Crystal, Symmetry, Case, measured, Method, Remark, Calculated VBM–CBM gap [eV]
Mo2IrPt5, Amm2, -, -, DFT-HSE06, -, 0.00
Ga2AlBAs4, Cm, "(010) surface, 9.6 Å film", -, DFT-HSE06, -, 1.21
SrMgLaIn, P4mm, -, -, DFT-HSE06, -, 0.00
Rb2WClBr5, I4mm, -, -, DFT-PBEsol, -, 0.00
Ba2InPbP, P21/m, -, -, HSEsol, -, 0.18
ordered Hf0.4Zr0.6N, I4/mmm, -, -, HISS, -, 0.00
Mg2Pb3S3Se2, R-3m, "(11-20) facet, 6.0 Å thick", -, AM05, -, 0.29
K2N2F, C2/m, "(010) surface, 7.6 Å film", -, DFT-HSE06, -, 0.00
NaCuC2, P4/mmm, "(110) surface, 15.8 Å film", -, HISS, -, 2.75
ordered RbAuSe0.5Te0.5, Amm2, "(010) facet, 3.5 Å thick", -, DFT (LDA), "doubtful: the cells may differ in a second way, such as a distortion that only some of them made, so their differences needn't come from the stated change", 1.15
lithium chloride (LiCl), P63/mmc, -, "LiCl (NaCl structure, Fm-3m): band gap = 9.4 eV", HSE12s, -, 7.93
Fe4Pt5, I4/mmm, -, -, DFT-r2SCAN, -, 0.00
InGeTe3, P21/m, "(010) facet, 6.4 Å thick", -, DFT-PBEsol, -, 0.00
V5Se2S2, C2/m, "(001) facet, 12.9 Å thick", -, DFT-HSE06, -, 0.00
La2PdCu, Amm2, "(010) facet, 5.9 Å thick", -, vdW-DF-cx, -, 0.00
Ruddlesden-Popper Sr3Fe2O6, I4/mmm, "(101) surface, 7.5 Å film", -, DFT-PBEsol, not the ground state, 0.00
Mn4GaGe, Cmcm, -, -, DFT-PBEsol, -, 0.00
Ra2CaSeO6, Fm-3m, -, -, DFT-HSE06, -, 3.85
In3P2Sb, I-4m2, -, -, GW (G0W0@r²SCAN), -, 0.52
beta-sodium metagallate, -, "(010) facet, 7.2 Å thick", -, DFT-HSE06, -, 4.07
BaPdO3, C2/m, "(100) facet, 9.7 Å thick", -, HISS, -, 4.15
MgBe3Te4, P-43m, -, -, HSE06@PBE, -, 2.80
calcium iridate (CaIrO3), Pnma, "(001) facet, 5.3 Å thick", "bulk CaIrO3 (post-perovskite, Cmcm): band gap = 0.34 eV (resistivity)", DFT (LDA), -, 0.00
Ni2AuCu8, C2/m, -, -, DFT-HSE06, -, 0.00
MgNiSn2, Cmmm, "(100) surface, 4.6 Å film", -, DFT-r2SCAN, -, 0.00
TaW6, I4/mmm, "(001) surface, 11.1 Å film", -, DFT-HSE06, -, 0.00
TaIr2Cu, I4/mmm, "(100) facet, 4.0 Å thick", -, DFT-HSE06, -, 0.00
CuAgAu2In2Al2Te8, C2, -, -, DFT-r2SCAN, -, 0.28
NaYSSe, R3m, "(11-20) facet, 8.0 Å thick", -, DFT-r2SCAN, -, 2.64
Sr2Cu, I4/mcm, -, -, DFT-HSE06, -, 0.00
CaPd2In7, I4/mmm, "(100) surface, 4.6 Å film", -, r²SCAN+SOC, -, 0.00
Mg4RhNi, P4/mmm, -, -, HSEsol, -, 0.00